First-principles data

crystal; space group; case; method; remark; net spin moment [μ_B/atom]; expt.
dittmarite-type KH2MnPO5; -; -; LDA+U; not the ground state; 0.5; -
Rh2Ni3; -; (001) surface slab, approx. thickness: 13 Å, orientation: {110} (parent cubic basis), substitution: Pt for outermost Ni; vdW-DF-cx; -; 0.2; -
Fe3Ir8; -; (100) film, about 8 Å thick ({510} on the underlying cubic axes), with Pt for the outermost Ir; DFT (PBEsol); -; 0.7; -
DyWB4; Pbam, #55; -; HSEsol; -; 0.8; -
Fe3Ir; -; (100) surface slab, ~8 Å thick ({0001} of the parent hexagonal lattice), outermost Fe replaced by Mn; DFT (r2SCAN); -; 2.4; -
Mn2Fe4Co; C2, #5; -; DFT (r2SCAN); -; 2.9; -
Ru2CoAl2; I4/mmm, #139; -; DFT (LDA); -; 0.5; -
Ta5Fe; P4/mmm; (101) surface, 12.1 Å film; r2SCAN+rVV10; -; 0.1; -
VCl3; C2/m, #12; -; DFT (LDA); -; 0.5; -
Ru2CuCo2; Cm, #8; -; hybrid DFT (HSE06); -; 1.3; -
VRuCoGa; P4mm, #99; -; HSEsol; -; 0.3; VRuCoGa (alloy, Pm-3m): saturation moment per atom 0.21 μB (5 K, VSM magnetisation isotherm up to 40 kOe)
Rb2NiBr5; I4mm, #107; (100)-oriented surface, 18.6-Å-thick slab; hybrid DFT (HSE06); -; 0.1; -
W2CoRuCu3Ni; C2/m, #12; -; DFT (r2SCAN); -; 0.4; -
CaCo2Sn2; I4/mmm; (100) surface, 8.3 Å film; MS1; -; 0.6; -
MnFe4; R-3m; -; DFT (PBEsol); -; 1.8; -
FeIr2Pt; -; (100) surface slab, ca. 8 Å thick, outermost iron exchanged for cobalt; DFT (LDA); -; 0.7; -
Co4Ni; C2/m, #12; (100)-oriented surface, 10.6-Å-thick slab; MS0; -; 1.6; -
Ti4TaCo5; P4/mmm, #123; -; DFT (PBEsol); -; 0.2; -
Fe2Co; P-3m1; -; DFT (r2SCAN); -; 2.4; -
Co3PtNi2; C2/m; -; DFT (LDA); -; 1.1; -
ReCr2O6; P42/mnm; (100) surface, 4.5 Å film; hybrid DFT (HSE06); -; 0.8; -
Cu2NiO3; Pmmn, #59; -; DFT (LDA); not the ground state; 0.3; -
VWRu; -; (100) film, about 8 Å thick, with Fe for the outermost Ru; DFT (LDA); -; 0.3; -
Heusler DyPd2In; -; -; DFT (PBEsol); -; 1.2; -